{"formula": "NbSe2Br2", "sg": "P-1", "xc": "rev-vdW-DF2", "volume [Å³ per atom]": 26, "experiment": "volume = 26.08 Å³/atom (diffraction)"}
{"formula": "cesium silver rhodium fluoride CsAg2RhF6", "sg": "R-3", "xc": "PBEsol", "mean electron mass [electron masses]": 0.54}
{"formula": "CaZn2", "sg": "Imma", "xc": "r2SCAN", "lattice constant a [Å]": 4.540, "lattice constant b [Å]": 7.321, "lattice constant c [Å]": 7.443, "density [g/cm³]": 4.587, "mean distance to the nearest neighbour [Å]": 2.770, "experiment": "a = 4.591, b = 7.337, c = 7.667 Å (on the paper's own axes)"}
{"formula": "SrGa2P2", "sg": "P63/mmc", "xc": "r2SCAN", "energy of formation [eV per atom]": -0.8}
{"formula": "Bi2O2Te (bismuth oxytelluride)", "sg": "I4/mmm", "xc": "LDA", "density of states within about 0.2 eV of the Fermi level [states/eV per atom]": 0.069}
{"formula": "HfS2", "sg": "Pbcn", "xc": "MS-B86bl", "energy of formation [eV per atom]": -1.4}
{"formula": "InAl3Sb2As2", "sg": "R3m", "xc": "HSEsol", "mean electron mass [electron masses]": 0.10}
{"formula": "barium cobalt sulfide Ba2Co3S5", "sg": "Cmmm", "xc": "MACE-MPA-0 (machine-learned potential)", "remark": "not the ground state; doubtful: it relaxed to a cell whose proportions differ from the given one's by over 8%", "energy of formation [eV per atom]": -0.7}